Computed values

[PET-OMAD-S (machine-learned potential)] Sn₄As₃P (space group Pm-3m): formation energy per atom = -0.1 eV/atom
[MACE-MPA-0 (machine-learned potential)] BiSbTe₃ (space group Cm), nanosheet, 1-layer slab (remark: doubtful: it includes the strain energy of another functional's geometry): formation energy per atom = -0.2 eV/atom
[PBE+D3(BJ)] MoTaS₄ (space group Cm), nanosheet, 1-layer slab: formation energy per atom = -1.0 eV/atom
[DFT (PBEsol)] hexagonal perovskite rubidium nickel chloride: formation energy per atom = -1.2 eV/atom
[PET-OMAD-S+D3(BJ) (machine-learned potential)] InSbSe₃ (space group R3m), nanosheet, 1-layer slab: formation energy per atom = -0.3 eV/atom
[SevenNet-0 (machine-learned potential)] 2H-tungsten disulfide (space group P6₃/mmc), nanosheet, 1-layer slab (remark: doubtful: it includes the strain energy of another functional's geometry): formation energy per atom = -0.9 eV/atom
[MACE-MPA-0 (machine-learned potential)] Au2CuSn3 (space group P-6m2): formation energy per atom = -0.1 eV/atom
[DFT-LDA] Fe₂SbAsS₂ (space group Pc) (remark: doubtful: it includes the strain energy of another functional's geometry): formation energy per atom = -0.5 eV/atom
[r2SCAN+D3(BJ)] CdCl2 (space group R-3m): formation energy per atom = -1.4 eV/atom [lab value: formation enthalpy -389 kJ/mol (298 K)]
[DFT-LDA] Mn₇VC₂ (space group P4/mmm) (remark: doubtful): formation energy per atom = 0.0 eV/atom
[rev-vdW-DF2] CoWP (space group Pnma) (remark: doubtful: it includes the strain energy of another functional's geometry): formation energy per atom = -0.5 eV/atom
[BLYP] B2 TiRu (remark: doubtful: it includes the strain energy of another functional's geometry): formation energy per atom = -0.7 eV/atom [lab value: formation enthalpy -154 kJ/mol (calorimetry)]
[r2SCAN meta-GGA] SnGe₃O₈ (space group Pmmm) (remark: doubtful: it includes the strain energy of another functional's geometry): formation energy per atom = -1.8 eV/atom
[SevenNet-0 (machine-learned potential)] LiNaO (space group Pnma): formation energy per atom = -1.5 eV/atom
[SCAN] AlIn₂As₂Sb (space group Imm2) (remark: doubtful: it includes the strain energy of another functional's geometry): formation energy per atom = -0.3 eV/atom
[PBE+D3(BJ)] Bi2TeSe (space group P3m1): formation energy per atom = -0.3 eV/atom
[PBE+D3] BiLiCl₄ (space group C2/m), nanosheet, 1-layer slab (remark: doubtful: it includes the strain energy of another functional's geometry): formation energy per atom = -1.3 eV/atom
[DFT (PBE)] thortveitite-type magnesium pyroarsenate: formation energy per atom = -1.8 eV/atom
[WC] Fe₃Co₃LiSi₂Ge₂ (space group R3m) (remark: doubtful: it includes the strain energy of another functional's geometry): formation energy per atom = -0.3 eV/atom
[DFT (PBE)] AlHg₂Pd (space group Pm) (remark: doubtful: it includes the strain energy of another functional's geometry): formation energy per atom = -0.1 eV/atom
[PET-OMat-S (machine-learned potential)] ScInSe₃ (space group P6₃/mmc): formation energy per atom = -1.0 eV/atom
[DFT (PBEsol)] NbNiAl2 (space group I-4m2) (remark: doubtful: it includes the strain energy of another functional's geometry): formation energy per atom = -0.3 eV/atom
[rSCAN] Zn₄TeSe₂S (space group P-42m) (remark: doubtful: it includes the strain energy of another functional's geometry): formation energy per atom = -0.8 eV/atom
[MACE-MPA-0 (machine-learned potential)] hafnon (hafnium silicate): formation energy per atom = -3.4 eV/atom [lab value: formation enthalpy -3.5422 eV/atom (hafnon (zircon structure), 298 K, drop solution calorimetry)]